Computed values

GGA-PBE run on CoNiGeSi (No. 47) finished: density of states within about 0.2 eV of the Fermi level = 0.588 states/eV per atom, mean Fermi velocity = 4.588 10⁵ m/s
GGA-PBEsol run on TaSn₂S₆ (No. 164) finished: density of states within about 0.2 eV of the Fermi level = 0.228 states/eV per atom
r²SCAN run on Mg3CuS4 (P-6m2) finished: density of states within about 0.2 eV of the Fermi level = 0.139 states/eV per atom, spin polarisation near the Fermi level = -93.76 %, largest spin moment on one atom = 0.426 μB
AM05 run on LaIrGe (I41md) finished: density of states within about 0.2 eV of the Fermi level = 0.538 states/eV per atom
GGA-PBEsol run on SnGe3 (C2/m) (remark: doubtful) finished: density of states within about 0.2 eV of the Fermi level = 0.058 states/eV per atom
GGA-PBE run on TiTaRuAg (F-43m), at 2 GPa finished: density of states within about 0.2 eV of the Fermi level = 0.890 states/eV per atom, mean Fermi velocity = 2.513 10⁵ m/s
SCAN run on Si₄GeSn₃ (No. 8), (001) plane strained biaxially by -1.5% finished: density of states within about 0.2 eV of the Fermi level = 0.113 states/eV per atom
GGA-PBE run on barium iron niobate (Ba₂FeNbO₆) (No. 123), under +1.2% shear between [100] and [001] finished: density of states within about 0.2 eV of the Fermi level = 0.248 states/eV per atom, spin polarisation near the Fermi level = -49.62 %, largest spin moment on one atom = 3.537 μB, energy relative to the unstrained cell = 0.527 meV/atom, shear stress = 1.023 GPa
GGA-PBE run on NbV₃C₂N₂ (No. 25) finished: density of states within about 0.2 eV of the Fermi level = 0.711 states/eV per atom
rVV10 run on TiSi₂C₃ (No. 156) finished: density of states within about 0.2 eV of the Fermi level = 0.392 states/eV per atom
LDA run on Ti₆GaAs (No. 187), (0001) plane strained biaxially by +2% finished: density of states within about 0.2 eV of the Fermi level = 0.937 states/eV per atom
LDA run on AgIn (No. 123), (100) plane strained biaxially by -1% finished: density of states within about 0.2 eV of the Fermi level = 0.335 states/eV per atom, mean Fermi velocity = 11.96 10⁵ m/s
GGA-PBEsol run on Ir₄CdAlB₄ (No. 12) finished: density of states within about 0.2 eV of the Fermi level = 0.239 states/eV per atom
rev-vdW-DF2 run on ZnSnS₂ (No. 99) (remark: doubtful) finished: density of states within about 0.2 eV of the Fermi level = 0.182 states/eV per atom
GGA-PBEsol run on LaY2 (P-6m2) finished: density of states within about 0.2 eV of the Fermi level = 1.822 states/eV per atom
GGA-PBEsol run on Ag₅CuSn₂ (No. 6), under +2.25% shear between [001] and [010] finished: density of states within about 0.2 eV of the Fermi level = 0.262 states/eV per atom, energy relative to the unstrained cell = 0.923 meV/atom, shear stress = 0.779 GPa
GGA-PBEsol run on trizinc diantimonide (Zn₃Sb₂) (No. 224) (remark: doubtful) finished: density of states within about 0.2 eV of the Fermi level = 0.284 states/eV per atom
GGA-PBE run on WAl4 (I4/m), +2.4% biaxial strain in the (100) plane, other dimensions held finished: density of states within about 0.2 eV of the Fermi level = 0.496 states/eV per atom, energy relative to the unstrained cell = 13.35 meV/atom, mean in-plane stress, positive in tension = 5.644 GPa
r2SCAN+rVV10 run on HfRuN₂ (No. 156) (remark: doubtful: the cells may differ in a second way, such as a distortion that only some of them made, so their differences needn't come from the stated change) finished: density of states within about 0.2 eV of the Fermi level = 0.218 states/eV per atom
optB88-vdW run on gold dioxide (AuO₂) (No. 166) finished: density of states within about 0.2 eV of the Fermi level = 0.813 states/eV per atom, mean Fermi velocity = 2.282 10⁵ m/s, energy relative to the Fmmm (form 1) structure = -137.9 meV/atom
r²SCAN run on ZrAs (Fm-3m), +1% biaxial strain in the (001) plane finished: density of states within about 0.2 eV of the Fermi level = 0.508 states/eV per atom, mean Fermi velocity = 7.323 10⁵ m/s
r2SCAN+SOC run on LuPdIn (No. 189) finished: density of states within about 0.2 eV of the Fermi level = 0.581 states/eV per atom
GGA-PBE run on Nb3Cr2N5 (C2/m), +3.6% biaxial strain in the (100) plane finished: density of states within about 0.2 eV of the Fermi level = 0.520 states/eV per atom, spin polarisation near the Fermi level = 18.15 %, largest spin moment on one atom = 2.235 μB, energy relative to the unstrained cell = 36.34 meV/atom, mean in-plane stress, positive in tension = 14.94 GPa
GGA-PBEsol run on Co (Fd-3m) finished: density of states within about 0.2 eV of the Fermi level = 1.227 states/eV per atom, spin polarisation near the Fermi level = -63.79 %, largest spin moment on one atom = 1.774 μB; vs measured: Co (P63/mmc): ordered moment 1.71 μB (powder, for Co)